Simulation summary

Au₄BaSb₂ in R-3m, No. 166 by MACE-MPA-0 (machine-learned potential) → volume 25.7 Å³/atom
bcc iron, +1.5% (001) biaxial strain by SevenNet-l3i5 (machine-learned potential) → volume 11.6 Å³/atom; vs lab value: unstrained Fe (Im-3m): volume 11.78 Å³/atom (298 K, diffraction)
magnesium metagermanate in R32, No. 155, -1.6% (11-20) biaxial strain by DFT-PBE → volume 9.8 Å³/atom; vs lab value: unstrained MgGeO3 (C2/c): volume 10.88 Å³/atom (293 K, diffraction)
rutile NiF2 in P42/mnm by PBEsol+U → volume 11.1 Å³/atom; vs lab value: volume 11.11 Å³/atom (diffraction)
titanium(III) oxychloride in Pmmn, No. 59, +3% (001) biaxial strain by r2SCAN+D3(BJ) → volume 16.6 Å³/atom; vs lab value: unstrained TiOCl (Pmmn): volume 17.06 Å³/atom (diffraction)
Al₅PtTi₂ in P2, No. 3 by DFT-r2SCAN → volume 15.6 Å³/atom
Cd₃SeTe₂ in P3m1, No. 156 by Stillinger-Weber (force field) → volume 31.8 Å³/atom
w-aluminum nitride by DFT (LDA) → volume 10.3 Å³/atom; vs lab value: volume 10.43 Å³/atom (diffraction)
Heusler SnRh₂Ni by rSCAN → volume 14.6 Å³/atom; vs lab value: volume 14.44 Å³/atom (diffraction)
NbTaNa₂O₆ in R-3, No. 148 by DFT-PBEsol → volume 11.9 Å³/atom
C15b SnCu₄Mg, -2% [110] uniaxial strain by DFT-r2SCAN → volume 14.1 Å³/atom
Ir₉Mo in P-6m2, No. 187 by GFN1-xTB (tight binding) → volume 15.7 Å³/atom
beta-Fe₂PO₅, pressurized to 2.5 GPa by DFT-r2SCAN → volume 11.0 Å³/atom; vs lab value: Fe2PO5 (I41/amd) at ambient pressure: volume 11.08 Å³/atom (293 K, diffraction)
BiAuH₄ in Cmmm, No. 65, pressurized to 2 GPa by rev-vdW-DF2 → volume 12.5 Å³/atom
Ge₅S₄Se in I4/mmm, No. 139 by DFT (LDA) → volume 19.1 Å³/atom
MoNiSi in P-62m, No. 189, pressurized to 3 GPa by DFT-PBEsol → volume 12.7 Å³/atom
AlInAs2 in P3m1 by DFT-PBEsol → volume 23.6 Å³/atom
La3Sn in Pm-3m by PET-OMat-S (machine-learned potential) → volume 32.0 Å³/atom; vs lab value: volume 33.65 Å³/atom (diffraction)
t-zirconia by DFT-r2SCAN (remark: doubtful: two programs disagree under PBEsol) → volume 11.3 Å³/atom; vs lab value: volume 11.16 Å³/atom (diffraction)
Mn₂HoLiF₈ in I422, No. 97 by PBE+U → volume 12.2 Å³/atom
Zn₅S₃Te₂ in R3m, No. 160 by Stillinger-Weber (force field) → volume 23.4 Å³/atom
L11 NiCu in R-3m by DFT-PBE → volume 11.3 Å³/atom
AuSbSSe in Amm2, No. 38, pressurized to 0.5 GPa by DFT-PBEsol → volume 21.1 Å³/atom
MoNbSi in P-62m, No. 189 by DFT-PBE → volume 15.5 Å³/atom
tellurium in Pm-3m, No. 221, -2.4% (001) biaxial strain by DFT-PBE → volume 31.7 Å³/atom; vs lab value: unstrained Te (P3121): volume 33.94 Å³/atom (diffraction)
orthorhombic nickel monosilicide in Pnma, No. 62, -1.5% (100) biaxial strain by GFN1-xTB (tight binding) (remark: doubtful: it relaxed to a cell whose proportions differ from the given one's by over 8%) → volume 13.7 Å³/atom; vs lab value: unstrained NiSi (Pnma): volume 12.09 Å³/atom (diffraction)
Ga5SbP6 in P3m1 by PET-OMat-S (machine-learned potential) → volume 22.4 Å³/atom
Ir₂Co₃Si₁₀ in R-3m, No. 166, -0.8% (010) biaxial strain by DFT-r2SCAN → volume 13.4 Å³/atom
rock salt titanium nitride, -0.75% [111] uniaxial strain by GFN1-xTB (tight binding) → volume 9.2 Å³/atom; vs lab value: unstrained TiN (Fm-3m): volume 9.51 Å³/atom (diffraction)
GaInMn₄O₇ in P6₃/mmc, No. 194 by PBE+U → volume 13.4 Å³/atom
NbRb₃Se₄ in I-42m, No. 121 by DFT-PBEsol → volume 45.5 Å³/atom
InAlAsBi in Pmm2 by DFT-PBEsol → volume 29.8 Å³/atom